RbCl3 in Pnnm by r2SCAN+rVV10 => crystal density 2.61 g/cm3, E_hull (compound itself excluded from the hull) 24 meV per atom, cohesive energy Ec 2.47 eV atom⁻¹
SrPdAl2 in Cmcm by r2SCAN meta-GGA => width of the hyperbolic energy window 0.00 eV, chroma √(a*² + b*²) 11, L* 73, colour coordinate a* 10, CIE 1976 colour parameter b* 5, smallest principal plasma frequency ħω_p 3.59 eV
KBaSb2O6 in Fm-3m by r2SCAN+rVV10 => E_form -2.05 eV atom⁻¹
LaOs2GeSi in P4/nmm by r2SCAN+rVV10 => theoretical band-gap energy 0.00 eV
ordered K2.5Na0.5OCl in Amm2 by r2SCAN+rVV10 => dh 2.1 pC/N, minimum principal converse piezoelectric coefficient d with the field along the polar axis -4.3 pC/N, largest shear component of the piezoelectric tensor dij 31.0 pC/N, highest piezoelectric coupling k² for thickness-shear vibration 8.5 %
Pd5CdSe in P4/mmm by r2SCAN meta-GGA => E_form -0.32 eV atom⁻¹
LiTiRuGe in F-43m by r2SCAN meta-GGA => E_form -0.52 eV atom⁻¹
rock-salt CaSe in Fm-3m by r2SCAN meta-GGA => E_form -2.33 eV atom⁻¹; vs expt.: formation enthalpy -368.2 kJ/mol (B1, 298.15 K)
Zr2NCl2 in P-3m1 by r2SCAN+rVV10 => crystal density 4.97 g/cm3, E_hull (compound itself excluded from the hull) -3 meV per atom, cohesive energy Ec 5.89 eV atom⁻¹, N(EF) 0.23 per eV per atom
CeHf2O6 in Pca21 by r2SCAN meta-GGA => V/N 12.0 Å^3/atom
AgCuI2 in P-4m2 by r2SCAN+D4 => crystal density 5.76 g/cm3, E_hull (compound itself excluded from the hull) 27 meV per atom
NaThS2 in R-3m by r2SCAN+rVV10 => crystal density 5.65 g/cm3, E_hull (compound itself excluded from the hull) 82 meV per atom, cohesive energy Ec 5.28 eV atom⁻¹, N(EF) 0.64 per eV per atom
RbCu4TeS2 in P4/mmm by r2SCAN meta-GGA => E_form -0.49 eV atom⁻¹
TlBiTe2 in R-3m by r2SCAN+rVV10 => E_form -0.34 eV atom⁻¹
orthorhombic NaTaO3 in Pnma by HSE06 hybrid DFT => theoretical band-gap energy 4.21 eV; vs expt.: band gap 3.96 eV (perovskite)
LiSiAsS in P3m1 by r2SCAN meta-GGA => theoretical band-gap energy 1.80 eV
ZnAsP in I212121 by HSE06 hybrid DFT => E_form -0.18 eV atom⁻¹
LiAg3O2 in Ibam by HSE06 hybrid DFT => theoretical band-gap energy 1.86 eV
chalcopyrite ZnGeAs2 in I-42d by r2SCAN meta-GGA => V/N 22.6 Å^3/atom; vs expt.: volume 22.40 Å³/atom (diffraction)
K2NbO3(OH) in Cm by r2SCAN meta-GGA (remark: without LO-TO splitting) => top zone-centre optical mode 3771 cm⁻¹
ZrCl3 in C2/m by r2SCAN+rVV10 => total magnetic moment per atom 0.00 μB per atom
ScIrSn in P-62m by r2SCAN meta-GGA => V/N 18.8 Å^3/atom
RbSrBiO3 in P-3m1 by r2SCAN meta-GGA => E_form -1.99 eV atom⁻¹
InBr3 in C2/m by the Bethe-Salpeter equation (on r2SCAN's bands) => Bethe-Salpeter binding energy Eb of the first singlet exciton 0.867 eV, energy spacing from the lowest singlet exciton (S1) to the first nondark one 104 meV, E(S1) − E(T1) 159.4 meV